DFT results

Crystal, Space group, System, Functional, Volume [Å³/atom], expt.
rhombohedral YSc2In2N5, "R-3m, no. 166", uniaxially strained by +2% along [1-100], DFT-PBEsol, 12.5, -
monoclinic In5AlP6, "Cm, no. 8", uniaxially strained by -1% along [001], DFT-PBEsol, 24.4, -
B-Nb2O5, C2/c, -1.6% uniaxial strain along [010], DFT-r2SCAN, 12.0, unstrained Nb2O5 (C2/c): volume = 11.91 Å³/atom (diffraction)
Sc2Mn12P7, P-6, -, DFT-PBE, 12.3, -
rhombohedral SnP3, "R-3m, no. 166", at p = 8 GPa, DFT-PBE, 18.6, SnP3 (R-3m) at ambient pressure: volume = 20.65 Å³/atom (diffraction)
cubic TaB, "Fm-3m, no. 225", -, DFT-r2SCAN, 12.0, TaB (Cmcm): volume = 11.21 Å³/atom (diffraction)
trigonal Mo3ReS7Te, "P3m1, no. 156", -, rVV10, 19.2, -
tetragonal ReGe2, "I4/mmm, no. 139", -, DFT-PBE, 15.4, -
hexagonal SbNbP2Cl2, "P-6m2, no. 187", at p = 1 GPa, PBE+D3(BJ), 23.0, -
NbWO4, Cmmm, -2.4% uniaxial strain along [100], DFT-PBE, 11.5, -
monoclinic MnFeIr2O6, "C2/m, no. 12", -, PBE+U, 12.1, -
tetragonal ZnSnAs2, "P-4m2, no. 115", -, DFT-PBEsol, 25.1, ZnSnAs2 (I-42d): volume = 25.04 Å³/atom (diffraction)
orthorhombic TiTaO4, "Pnc2, no. 30", -, DFT-PBEsol, 11.0, -
Zn4S3Te, P3m1, -, Stillinger-Weber (force field), 22.2, -
orthorhombic InAl3Sb4, "Amm2, no. 38", uniaxially strained by -1% along [001], DFT-PBE, 31.6, -
trigonal VTiSSe3, "P3m1, no. 156", -, rev-vdW-DF2, 19.9, -